DFT results

Within GLLB-SC, orthorhombic Bi₂O₂S (#58) (at 6 GPa) is found to have a computed bandgap energy of 1.93 eV.
hexagonal AlAuB₄ (#191) was studied in MN12-L, where its computed bandgap energy equals 0.00 eV.
Within N12-SX, Mg2AlSi2 (Immm) (-0.8% uniaxial strain along [010]) is found to have a computed bandgap energy of 0.00 eV.
rock-salt OSr (#225) (+2% biaxial strain in the (110) plane) was studied in hybrid DFT (HSE06), where its computed bandgap energy equals 4.69 eV. When unstrained OSr (Fm-3m) is measured, the band gap is 5.7 eV.
Within hybrid DFT (HSE06), tetragonal Ge₂Mg₂O₇Zn (#113) is found to have a computed bandgap energy of 4.14 eV.
Within DFT (PBEsol), tetragonal Ag₂LiSbSe₄ (#82) (remark: doubtful: the gap is so narrow that the bands may be crossed or inverted) is found to have a computed bandgap energy of 0.12 eV.
wolframite-type ScNbO4 (P2/c) was studied in evGW@r2SCAN, where its computed bandgap energy equals 5.99 eV. Experiment gives it a band gap of 4.8 eV (monoclinic wolframite-type, powder, UV-vis diffuse reflectance).
Within hybrid DFT (HSE06), trigonal Al₆GaN₈Sc (#156) is found to have a computed bandgap energy of 4.05 eV.
Within hybrid DFT (HSE06), orthorhombic CPb₃ (#67) is found to have a computed bandgap energy of 0.00 eV.
tetragonal Os₄Rh₅ (#139) was studied in r2SCAN+rVV10, where its computed bandgap energy equals 0.00 eV.
β-O₅V₂ (#11) (+1% biaxial strain in the (001) plane) was studied in HSE06+D3(BJ), where its computed bandgap energy equals 2.77 eV. Experiment gives unstrained O5V2 (Pmmn) a band gap of 2.24 eV (single crystal, semiconducting state).
Mg3MnN2O (P4/mmm) was studied in r2SCAN+SOC, where its computed bandgap energy equals 0.00 eV.
Within HSEsol, tetragonal Al₄CuIr₃ (#123) is found to have a computed bandgap energy of 0.00 eV.
orthorhombic NiOZr₃ (#63) (+1% uniaxial strain along [100]) was studied in PBEsol+DMFT, where its computed bandgap energy equals 0.00 eV.
Within AM05, rhombohedral Ba₂LaO₆Ta (#148) (+1.5% uniaxial strain along [1-100], other dimensions held) (remark: doubtful: the cells may differ in a second way, such as a distortion that only some of them made, so their differences needn't come from the stated change) is found to have a computed bandgap energy of 3.53 eV.
Within r2SCAN+rVV10, TiSnPtS6 (P3m1) (+0.8% biaxial strain in the (0001) plane) is found to have a computed bandgap energy of 0.46 eV.
Within HLE17, Mn2InAl (P4/mmm) is found to have a computed bandgap energy of 0.00 eV.
cubic C₆N₄ (#221) was studied in r2SCAN+D4, where its computed bandgap energy equals 3.53 eV.
Within HSE06+D3(BJ), orthorhombic ILiO₂ (#63) is found to have a computed bandgap energy of 2.23 eV.
Within DFT-LDA, orthorhombic Ta₂Zn (#69) (+2% uniaxial strain along [010], other dimensions held) is found to have a computed bandgap energy of 0.00 eV.
Within hybrid DFT (HSE06), tetragonal Ba₂Fe₃O₈Y (#123) (-2.25% biaxial strain in the (100) plane, other dimensions held) is found to have a computed bandgap energy of 0.00 eV.
orthorhombic ordered SnS₀.₇₅Te₀.₂₅ (#65) was studied in SCAN, where its computed bandgap energy equals 0.00 eV.
tetragonal AlNb₄Ti₅ (#123) was studied in v2-sregTM, where its computed bandgap energy equals 0.00 eV.
orthorhombic AgClLi₂ (#63) was studied in hybrid DFT (HSE06), where its computed bandgap energy equals 0.00 eV.